Calculations on Al2BPAs2 [P3m1, trigonal] (ε_biax = -1% in the (0001) plane) with r2SCAN yield a strain energy per atom of 2.225 meV per atom and a half-trace of the in-plane stress tensor (compression negative) of -1.869 GPa.

Calculations on RbSnP [R3m, rhombohedral] with PBEsol yield a formation energy per atom of -0.33 eV per atom.

With HSE06, we obtain for AlHfIr2 [Fm-3m, cubic] a density of states within about 0.2 eV of the Fermi energy of 0.731 states/eV per atom and an avg. Fermi velocity vF of 3.701 10⁵ m/s.

With PBEsol, we obtain for LaAg4Si2 [I4/mmm, tetragonal] a bulk modulus B of 96 GPa.

With r²SCAN+D3(BJ), we obtain for Ca2PdO4 [Cmmm] an electron effective mass m* of 1.35 mₑ.

With r2SCAN, we obtain for Ba6STeSe4 [C2/m, monoclinic] a lowest ω_opt(Γ) (< 0 if imaginary) of 61.86 cm⁻¹, a mean electronic dielectric constant ε∞ of 4.811 and a direction-averaged n(0) of 2.193.

With r²SCAN+D3(BJ), we obtain for KZnAs [P63/mmc, hexagonal] a mean atomic volume of 25.4 A^3/atom. In the lab, KZnAs (P63/mmc) shows a volume of 26.43 Å³/atom (diffraction).

Calculations on 2H-tungsten diselenide [P63/mmc, hexagonal] ([1-100]–[11-20] shear strain: +2.25%) with HSE06+D3 (remark: without LO-TO splitting) yield a maximum zone-center phonon frequency (no LO-TO splitting) of 323 cm⁻¹. Measurements on unstrained WSe2 (P63/mmc) find a highest zone-centre phonon of 310 cm⁻¹ (resonant Raman scattering).

With r²SCAN+D3(BJ), we obtain for Hf3S2Se3Te [P3m1, trigonal] a theoretical energy gap of 0.00 eV.

With PBEsol, we obtain for Ga2Al5Sb7 [R3m, rhombohedral] a lowest ω_opt(Γ) (< 0 if imaginary) of 27.04 cm⁻¹.

Calculations on TaPd [P4/mmm] with BEEF-vdW yield a density of states within about 0.2 eV of the Fermi energy of 0.796 states/eV per atom, an avg. Fermi velocity vF of 4.870 10⁵ m/s, a G_VRH of 71.34 GPa, an E_VRH of 191.0 GPa, an elastic modulus C11 of 364.6 GPa and an elastic modulus C12 of 91.82 GPa.

With LDA, we obtain for ScPS [P4/nmm, tetragonal] (remark: doubtful) a lowest ω_opt(Γ) (< 0 if imaginary) of -205.5 cm⁻¹.